When a chlorine-on-tellurium substitution (site 2 of 2) in Pt2S2SeTe (P3m1, No. 156) (1 in 6) is calculated with r²SCAN+D3(BJ), the length of lattice vector a is 3.694 Å, the lattice parameter c is 20.88 Å, the average nearest-neighbor distance at the 3-coordinate dopant site is 2.620 Å and the change in cell volume per atom is -1.292 %.
When a neutral fluorine-site vacancy (4-fold site) in KGeF3 (P21/m, No. 11) (30-atom cell, from the pure elements) is calculated with HSE06 (remark: doubtful: it includes the strain energy of another functional's geometry), the E_form is 5.1 eV.
When the WSi2C3(010) surface (Imm2, No. 44) (14.3 Å film) is calculated with BLYP, the theoretical band gap is 0.0 eV.
When Tm2Si2O7 (C2/m) is measured, the volume is 12.69 Å³/atom (293 K, diffraction). We ran PBEsol on thortveitite-type Tm2Si2O7 (remark: not the ground state) and found that its atomic volume is 13 Å^3/atom.
When a neutral P-on-Sn antisite in BaPd4SnP2 (P4/mmm) (32-atom cell) is calculated with PBEsol, the DOS within ~0.4 eV of E_F is 0.573 states/eV per atom.
When the Ir4Rh(10-11) surface (R-3m, No. 166) (9.3 Å film) is calculated with HSE12s (remark: doubtful: it includes the strain energy of another functional's geometry), the E_surf is 3.2 J m-2.
We ran DD-r²SCANH on a gallium-on-tellurium substitution in SrTeO3 (P21/c, No. 14) (1 in 8) (remark: doubtful) and found that its theoretical max. energy gap near E_F is 3.415 eV.
We ran r2SCAN on a tungsten-on-sodium substitution (site 1 of 2) in C14 Laves phase Na2Ba (1 in 24) and found that its DOS within ~0.4 eV of E_F is 0.917 states/eV per atom.
We ran vdW-DF-cx on the β-Ni2P2O7(110) surface (5.0 Å film) (remark: not the ground state) and found that its maximum local spin moment is 1.618 μ_B.
When F substituting for O (2-fold site) in BaO8Cl2 (Fddd) (1 in 32) is calculated with DSH (remark: doubtful), the theoretical max. energy gap near E_F is 5.726 eV.
When a bismuth-on-tin substitution in Ag2SnTiS4 (Pmn21, No. 31) (1 in 4) is calculated with HSE06 (remark: doubtful: it includes the strain energy of another functional's geometry), the substitution energy E_sub is 1.1 eV.
Experiment gives Si3N4 (Fd-3m) a band gap of 4.8 eV (c (cubic)). We ran HSE06 on γ-Si3N4 (Fd-3m, No. 227) and found that its theoretical max. energy gap near E_F is 4.816 eV and its theoretical energy gap between occupied and unoccupied states is 4.816 eV.
We ran PET-MAD-S 1.6 (machine-learned potential) on the CsAc2F7(100) surface (Cmmm, No. 65) (11.6 Å film) and found that its E_surf is 0.4 J m-2.
When Zr3RuRh2 (P-3m1, No. 164) is calculated with PET-OMAD-S (machine-learned potential), the elastic stiffness constant C44 is 26.57 GPa, the Voigt-Reuss-Hill Poisson ratio ν_VRH is 0.417, the longitudinal sound speed in the polycrystalline material is 4.763 km/s, the polycrystalline shear wave velocity is 1.799 km/s and the Debye temperature from elastic wave velocities is 235.9 K.
We ran HSE12s on the TaCoNiSi3(11-20) surface (R3m, No. 160) (7.7 Å film) and found that its DOS within ~0.2 eV of E_F is 0.251 states/eV per atom.
When neutral hydrogen in an interstitial position in PtPd3 (I4/mmm, No. 139) (32-atom cell) is calculated with PBEsol, the DOS within ~0.4 eV of E_F is 1.584 states/eV per atom.
We ran r²SCAN+D3(BJ)-ATM on a neutral selenium-site vacancy (site 2 of 5) in Hf4TaSe10 (P-3m1, No. 164) (45-atom cell, from the pure elements) (remark: doubtful: it includes the strain energy of another functional's geometry) and found that its E_form is 4.1 eV.
When the NiAs-type IrSn(110) surface (10.4 Å film) is calculated with HSE06, the theoretical band gap is 0.0 eV.
We ran HSE12 on an iron-on-aluminum substitution in L10 TiAl (25% Fe) (remark: doubtful: the cells may be in different spin or electronic states, so their differences needn't come from the stated change) and found that its DOS within ~0.4 eV of E_F is 0.329 states/eV per atom.
We ran r2SCAN on the Ca5ZnO6(010) surface (C2/m, No. 12) (14.9 Å film) and found that its E_surf is 1.5 J m-2.
When a hafnium-on-molybdenum substitution in V2MoCr (Fm-3m, No. 225) (1 in 8) is calculated with OFR2, the DOS within ~0.4 eV of E_F is 1.101 states/eV per atom.
We ran AM05 on Ba2SiSe2S3 (Cm, No. 8) (remark: doubtful: it includes the strain energy of another functional's geometry) and found that its enthalpy of formation is -1.3 eV per atom.
When a lithium-on-aluminum substitution (site 2 of 3) in MoAl5 (P6322, No. 182) (2.5% Li) is calculated with HSE06, the DOS within ~0.4 eV of E_F is 0.147 states/eV per atom.
We ran BLYP on Cs3Rb2CuSb2 (R-3m, No. 166) and found that its elastic stiffness constant C44 is 3.81 GPa, its Voigt-Reuss-Hill Poisson ratio ν_VRH is 0.307, its longitudinal sound speed in the polycrystalline material is 2.253 km/s, its polycrystalline shear wave velocity is 1.188 km/s and its Debye temperature from elastic wave velocities is 110.0 K.
When Sc3Pt2Au (P4/mmm, No. 123) is calculated with HSE06, the DOS within ~0.4 eV of E_F is 0.443 states/eV per atom.
Measurements on ZrS2 (P-3m1) find an ionisation energy of 6.9 eV (single crystal, (001) face, photoemission threshold). When the ZrS2(001) surface (Fd-3m, No. 227) (10.3 Å film) is calculated with r2SCAN, the valence band maximum below the vacuum level is 6.1 eV.
We ran r2SCAN on an arsenic-on-antimony substitution (site 2 of 2) in In3GaP2Sb2 (P1, No. 1) (1 in 8) and found that its substitution energy E_sub is -0.3 eV.
We ran HSE06 on the Rh3NiGa2(11-20) surface (P-3m1, No. 164) (6.3 Å film) and found that its spin polarization near the Fermi level is -22.85 % and its maximum local spin moment is 1.374 μ_B.
When MgIrZn2 (Fmmm, No. 69) is calculated with r²SCAN+rVV10, the DOS within ~0.4 eV of E_F is 0.327 states/eV per atom.
When a neutral titanium-on-germanium antisite in Ti2VGe2 (P4/mbm, No. 127) (30-atom cell) is calculated with r2SCAN, the mean outward NN displacement Δr around the defect is 0.034 Å and the maximum change in position of a host atom is 0.073 Å.
When the SrLa5Au6(010) surface (Cmmm, No. 65) (7.9 Å film) is calculated with SG4, the electron work function is 2.8 eV.
We ran SOGGA on a neutral tungsten-on-tantalum antisite (site 1 of 2) in TaWMoP3 (Pmm2, No. 25) (48-atom cell) and found that its DOS within ~0.4 eV of E_F is 0.383 states/eV per atom.